ScAl(BO3)2 (R-3, No. 148), temperature: 300, grain: 20, mass of: Al, mass: 45.0
functional: Boltzmann equation in r2SCAN, with Al's mass set to 45
mean lattice thermal conductivity at 300 K by the Boltzmann equation in r2SCAN, with one element's mass changed: 19.02 W/(m K)
lattice thermal conductivity in its best direction at 300 K by the Boltzmann equation in r2SCAN, with one element's mass changed: 20.32 W/(m K)
lattice thermal conductivity in its worst direction at 300 K by the Boltzmann equation in r2SCAN, with one element's mass changed: 16.40 W/(m K)
ratio of the best direction's lattice thermal conductivity to the worst's at 300 K by the Boltzmann equation in r2SCAN, with one element's mass changed: 1.24
mean lattice thermal conductivity with one isotope of each element at 300 K by the Boltzmann equation in r2SCAN, with one element's mass changed: 19.17 W/(m K)
mean width of the phonons, as a share of their frequency, at 300 K by the Boltzmann equation in r2SCAN, with one element's mass changed: 0.90 %

LiAl3GeSb2 (Imm2, No. 44), carriers: holes
functional: PBEsol, with the gap widened to HSE06's
electronic permittivity with the gap widened to HSE06's: 11.9
static permittivity with the gap widened to HSE06's: 14.0

tetragonal YC2 (I4/mmm)
functional: r2SCAN
density: 4.49 g/cm³
energy above competing phases: 53 meV/atom
cohesive energy: 6.81 eV/atom
states at Fermi level: 0.25 per eV per atom
experiment: density 4.53 g/cm³ (tetragonal, theoretical), cohesive energy 6.81 eV per atom (tetragonal, atomization energy from thermochemical data at 298 K)

orthorhombic InS (Pnnm)
functional: HSE06
theoretical least direct gap: 2.42 eV
theoretical band gap with spin-orbit coupling: 1.81 eV
experiment: smallest direct gap 2.45 eV (single crystal, 290 K, electroreflectance), band gap 1.9 eV (orthorhombic)

Ca2ScN2 (P-3m1)
functional: r2SCAN
volume: 18 Å³ per atom

RbCrV3O8 (Cm, No. 8), temperature: 300, mass of: Cr, mass: 114.8
functional: Boltzmann equation in r2SCAN+U, with Cr's mass set to 114.8
mean width of the phonons, as a share of their frequency, at 300 K by the Boltzmann equation in r2SCAN+U, with one element's mass changed: 2.47 %
share of the lattice thermal conductivity that is tunnelling between modes at 300 K by the Boltzmann equation in r2SCAN+U, with one element's mass changed: 5.68 %
share of the heat-carrying phonons' scattering that is by four-phonon collisions at 300 K by the Boltzmann equation in r2SCAN+U, with one element's mass changed: 7.5 %
free path beyond which half of the heat is carried at 300 K by the Boltzmann equation in r2SCAN+U, with one element's mass changed: 32.7 nm

HfNiSi (F-43m, No. 216), temperature: 300
functional: HSE06
lattice thermal conductivity in its best direction at 300 K by the Boltzmann equation in HSE06: 36.78 W/(m K)
mean lattice thermal conductivity with one isotope of each element at 300 K by the Boltzmann equation in HSE06: 37.31 W/(m K)
share of the heat-carrying phonons' scattering that is by four-phonon collisions at 300 K by the Boltzmann equation in HSE06: 3.4 %
free path beyond which half of the heat is carried at 300 K by the Boltzmann equation in HSE06: 595.9 nm
lattice thermal conductivity along a at 300 K by the Boltzmann equation in HSE06: 36.78 W/(m K)
lattice thermal conductivity along b at 300 K by the Boltzmann equation in HSE06: 36.78 W/(m K)

CuTaO3 (R-3c)
functional: r2SCAN+rVV10
formation energy: -2.3 eV per atom